Ga2AlAs3 [I-4m2] was studied in PBE+D3(BJ), where its volume equals 23 Å³/atom.
Within DFT-PBEsol, SrCd2PAs [P4mm, tetragonal] is found to have a volume of 27 Å³/atom.
Within DFT-PBE, BaSrTi2O6 [Amm2] (+3% biaxial strain in the (001) plane) is found to have a volume of 13 Å³/atom.
Within PET-MAD-S 1.6 (machine-learned potential), AuCu3Sn4 [Pmma] (-1% biaxial strain in the (001) plane) is found to have a volume of 20 Å³/atom.
Within DFT (LDA), FeSi-type CoGe is found to have a volume of 12 Å³/atom.
Within rev-vdW-DF2, ordered GaTe0.5Se0.5 [P-6m2, hexagonal] is found to have a volume of 28 Å³/atom.
Within DFT (LDA), TaNb2CN2 [C2, monoclinic] (+3.6% equibiaxial strain in (100)) is found to have a volume of 11 Å³/atom.
Nb2TaN3 [P-6m2, hexagonal] (4 GPa) was studied in PET-OMAD-S (machine-learned potential), where its volume equals 11 Å³/atom.
InSbSe2Te [R3m, rhombohedral] (-1% equibiaxial strain in (0001)) was studied in MACE-MPA-0+D3(BJ) (machine-learned potential), where its volume equals 27 Å³/atom.
Er2Mn17B3 [R-3m, rhombohedral] was studied in DFT-PBE, where its volume equals 12 Å³/atom.
InGa5N6 [Cm] (+3% uniaxial strain along [100]) was studied in MACE-MPA-0 (machine-learned potential), where its volume equals 12 Å³/atom.
In the lab, Sc2O2S (P63/mmc) shows a volume of 13.43 Å³/atom (diffraction). Sc2O2S [P63/mmc, hexagonal] was studied in DFT-PBEsol, where its volume equals 13 Å³/atom.
ordered Ge0.5Si2.5N4 [R-3m, rhombohedral] (6 GPa) was studied in PET-OMat-S (machine-learned potential), where its volume equals 9 Å³/atom.
When Ba2SiO4 (Pnma) at ambient pressure is measured, the volume is 15.84 Å³/atom (diffraction). Within rigid-ion Morse (force field), β-K2SO4-type Ba2SiO4 (1.5 GPa) is found to have a volume of 16 Å³/atom.
CoCuAl6 [P-6m2] was studied in DFT (LDA), where its volume equals 14 Å³/atom.
Within DFT-PBEsol, ordered InTe0.25Se0.25S0.5 [Fmm2, orthorhombic] is found to have a volume of 27 Å³/atom.